compound & symmetry & case & lab value & theory & remark & result \\
\hline
Sn$_5$Si$_7$ & P3m1 & fixed Ge$_5$Si$_7$ cell & - & PW91 & - & electronic density of states near the Fermi level (within about 0.4 eV) 0.089 states/eV per atom \\
GaAuSeTe & P4/mmm & - & - & PBE+D4 & - & calculated VBM–CBM gap 0.0 eV \\
ordered Mg$_{0.5}$Zn$_{0.5}$O & P$\bar{6}$m2 & under uniaxial strain of -0.8% in the [0001] direction & - & rigid-ion Morse (force field) & - & average volume per atom 11 Å^3/atom \\
aluminum nitride (AlN) & - & - & band gap = 5.9 eV (hexagonal, 293 K) & AM05 & - & calculated minimum direct energy gap 4.236 eV \\
manganese(III) sulfide (Mn$_2$S$_3$) & R$\bar{3}$c & - & - & AM05 & - & calculated VBM–CBM gap 0.0 eV \\
wurtzite aluminum antimonide & - & -2.25% axial strain along [0001] at fixed cross-section & unstrained AlSb (F-43m): highest zone-centre phonon = 319 cm⁻¹ (infrared reststrahlen reflectivity) & RPBE+D3 & without LO-TO splitting & top zone-centre optical mode 333 cm^-1 \\
B4 magnesia & - & under uniaxial strain of +1.6% in the [0001] direction & - & PBE & doubtful & lowest zone-center optical phonon frequency (negative if imaginary) 157.1 cm^-1 \\
sodium indate (NaInO$_2$) & P4mm & - & - & SevenNet-l3i5 (machine-learned potential) & - & E$_f$ -1.2 eV atom⁻¹ \\
PbSi$_7$C$_8$ & P3m1 & under uniaxial strain of +1.5% in the [0001] direction & - & HSEsol & - & calculated minimum direct energy gap 1.516 eV \\
WNb & R$\bar{3}$m & at 12 gigapascals & - & PBE & - & density 13.80 g cm⁻³; average distance from each atom to its closest neighbor 2.774 Å; smallest separation between any tungsten atom and another atom 2.774 Å \\
Al$_2$NiTi & I4/mmm & under uniaxial strain of +3% in the [001] direction & - & MEAM (force field) & doubtful: it relaxed to a cell whose proportions differ from the given one's by over 8% & lowest zone-center optical phonon frequency (negative if imaginary) 124.5 cm^-1 \\
Sn$_2$CoMgH$_6$ & Amm2 & - & - & PBEsol & - & electronic density of states near the Fermi level (within about 0.2 eV) 0.224 states/eV per atom \\
Re$_4$Y$_2$SiGeC$_2$ & Amm2 & ε$_{biax}$ = +0.8% in the (001) plane & - & PBE & - & electronic density of states near the Fermi level (within about 0.2 eV) 0.504 states/eV per atom; E$_{strained}$ − E$_{unstrained}$ 1.738 meV per atom; mean biaxial stress (tension positive) 2.426 GPa \\
HfSSe & - & ultrathin sheet, +2.4% in-plane biaxial strain & - & LDA & - & ionization potential 6.0 eV \\
AlGa$_4$PAs$_4$ & R3m & - & - & GFN1-xTB (tight binding) & - & C44 27.32 GPa; VRH Poisson's ratio 0.277; Vickers hardness (empirical model) 4.674 GPa; longitudinal wave speed c$_L$ in a polycrystal 4.695 km s⁻¹; polycrystalline shear wave velocity 2.607 km s⁻¹; Debye temperature Θ$_D$ from the average sound velocity 303.1 K \\
ZnCd$_3$SSe$_3$ & Cm & ε$_{biax}$ = +3% in the (001) plane & - & HSE06@PBE & - & calculated VBM–CBM gap 1.4 eV \\
TiSnO4 & Cmmm & - & - & HSE06 & - & calculated VBM–CBM gap 3.2 eV \\
LiLa & Pm$\bar{3}$m & - & - & LDA & - & electronic density of states near the Fermi level (within about 0.2 eV) 1.469 states/eV per atom; average band velocity magnitude at E$_F$ 3.928 10⁵ m/s \\
Sc$_3$YAl$_2$O$_9$ & P3m1 & - & - & PBEsol & - & harmonic mean of the directional hole effective masses 2.136 mₑ \\
lanthanum manganite (LaMnO$_3$) & Pm$\bar{3}$m & - & LaMnO3 (Pnma): volume = 12.12 Å³/atom (diffraction) & PBEsol & - & average volume per atom 11 Å^3/atom \\
ordered CdS$_{0.75}$Se$_{0.25}$ & Pmm2 & ε$_{biax}$ = +0.8% in the (001) plane & - & Stillinger-Weber (force field) & - & E$_{strained}$ − E$_{unstrained}$ 1.126 meV per atom; mean biaxial stress (tension positive) 0.873 GPa \\
Bi$_3$Al$_2$In & I$\bar{4}$m2 & - & - & PET-MAD-S 1.6+D3(BJ) (machine-learned potential) & without LO-TO splitting & top zone-centre optical mode 310 cm^-1 \\
Al$_8$C$_3$Sn$_3$ & C2/m & - & - & PBE+D3 & doubtful: it includes the strain energy of another functional's geometry & E$_f$ 0.2 eV atom⁻¹ \\
NbZrO$_4$ & P$\bar{4}$m2 & - & - & WC & - & electronic density of states near the Fermi level (within about 0.2 eV) 0.635 states/eV per atom \\
Al$_6$N$_5$P & P3m1 & ε$_{biax}$ = -2% in the (0001) plane & - & RPBE & - & electronic density of states near the Fermi level (within about 0.4 eV) 0.118 states/eV per atom \\
Ti$_2$Sc$_2$O$_7$ & C2/m & ε$_{biax}$ = -0.75% in the (010) plane & - & r²SCAN & doubtful & CBM effective mass 3.04 mₑ \\
Mg6CdZnO8 & P4/mmm & +0.75% biaxial strain in the (001) plane & - & PET-MAD-S 1.6 (machine-learned potential) & - & E$_{strained}$ − E$_{unstrained}$ 1.040 meV per atom; mean biaxial stress (tension positive) 2.188 GPa \\
K2NiF4-type Ba2RuO4 & I4/mmm & - & - & PBEsol & - & electronic density of states near the Fermi level (within about 0.4 eV) 0.516 states/eV per atom \\
TiVO3 & R-3 & - & - & RPBE & not the ground state & net spin moment 0.3 μB per atom \\
SiGe & P3m1 & +1.5% uniaxial strain along [0001] & - & PET-OMat-S (machine-learned potential) & - & E$_{strained}$ − E$_{unstrained}$ 2.424 meV per atom; longitudinal stress in uniaxial tension (+) or compression (−) 2.320 GPa \\
VCo$_3$Li$_2$O$_8$ & R$\bar{3}$m & - & - & PBE & - & density 4.674 g cm⁻³; average distance from each atom to its closest neighbor 1.912 Å; cell length a 5.779 Å; unit-cell parameter c 13.62 Å; average nearest-neighbor distance at the 6-coordinate V site 1.909 Å \\
cubic perovskite yttrium orthoaluminate & Pm$\bar{3}$m & at 7.5 gigapascals & - & PBE & - & harmonic mean of the directional hole effective masses 0.734 mₑ \\